formula, space group, case, functional, remark, volume [Å³ per atom], experimental value
trigonal Al1 As6 Ga3 In2, P3m1, -, r2SCAN, -, 24.7, -
rock-salt neodymium monotelluride, -, -, PET-OMat-S (machine-learned potential), -, 32.2, volume = 30.69 Å³/atom (diffraction)
trigonal Al1 Ga1 N2, P3m1, -, PBE+D2, -, 11.1, -
BaSrAsCl, P4/mmm, -, PET-OMat-S (machine-learned potential), -, 33.6, -
B2 MgLi, Pm-3m, -, PET-OMAD-S (machine-learned potential), -, 19.8, -
Sb, Im-3m, -, PBE+D3(BJ), -, 26.6, "Sb (R-3m): volume = 29.96 Å³/atom (4 K, diffraction)"
hexagonal iron arsenide, P63/mmc, -, PBE, not the ground state, 14.1, FeAs (Pnma): volume = 13.81 Å³/atom (diffraction)
cubic Hg3 Sb4 Sc2, P-43m, at p = 1 GPa, LDA, -, 29.6, -
rhombohedral B1 N4 Sc3, R-3m, -, PBEsol, -, 9.7, -
trigonal Ag5 F6 Li1, P-3m1, -, PET-MAD-S 1.6 (machine-learned potential), -, 13.1, -
ZrSiC2, P63mc, -1% biaxial strain in the (10-10) plane, PBEsol, -, 13.0, -
TaNb2VO10, Pm, -, PBEsol, -, 13.4, -
2H-silicon carbide, -, "(0001) biaxial strain, ε = -0.5%", PBE, -, 10.4, unstrained SiC (P63mc): volume = 10.34 Å³/atom (diffraction)
hexagonal C1 Ge2 Si1, P-6m2, at p = 4 GPa, rev-vdW-DF2, -, 15.5, -
tetragonal Ga1 Ni5 Zn4, P4/m, -, PET-OMat-S (machine-learned potential), -, 12.1, -
trigonal O4 Si1 Sn1, P-3m1, -, rigid-ion Morse (force field), -, 22.3, -
Y2Sc4GaN7, R3m, -, PET-OMat-S (machine-learned potential), -, 12.2, -
monoclinic Ga6 N8 Si1 Zn1, Pm, at p = 12 GPa, LDA, -, 10.6, -
trigonal Se1 Te2 Zn3, P3m1, -, PBEsol, -, 26.1, -
tetragonal Br3 Mg2 Pb1 Sb1, P4/mmm, -, PET-OMat-S (machine-learned potential), -, 30.8, -
tetragonal Al5 Co1 Rh4, P4/m, at p = 20 GPa, PBE, -, 12.1, -
Al3BSb4, P-43m, -1% uniaxial strain along [001], PBE, -, 26.9, -
tetragonal Co2 Ge1 Si1, P4/mmm, at p = 8 GPa, PET-OMat-S (machine-learned potential), -, 11.2, -
CsCl-type AgLa, -, -, PBEsol, -, 25.8, volume = 26.58 Å³/atom (diffraction)
ScAlO3, R-3c, at 2 GPa, PBEsol, -, 9.3, "ScAlO3 (Pnma) at ambient pressure: volume = 9.30 Å³/atom (283 K, diffraction)"
monoclinic Nb1 O5 Ta1, Pm, uniaxial [001] strain of -2%, MACE-MPA-0 (machine-learned potential), -, 14.3, -
Ni2PdSn, Fm-3m, -, PBE, -, 14.3, -
C49 zirconium disilicide, -, "(001) biaxial strain, ε = -1%", SevenNet-l3i5 (machine-learned potential), -, 16.7, unstrained ZrSi2 (Cmcm): volume = 16.79 Å³/atom (diffraction)
trigonal Al2 Ga2 Sr1, P-3m1, -, PW91, "doubtful: the k-mesh, or the interpolation on it, may be too coarse", 24.4, -
hexagonal Al1 S2 Tl1, P63/mmc, -, PET-OMAD-S (machine-learned potential), -, 20.1, -
monoclinic Ga8 S3 Se5, Cm, "(100) biaxial strain, ε = -3.6%", SevenNet-l3i5+D3(BJ) (machine-learned potential), -, 22.2, -
rhombohedral Hg1 S1 Se1 Zn1, R3m, -, PET-OMAD-S (machine-learned potential), -, 23.7, -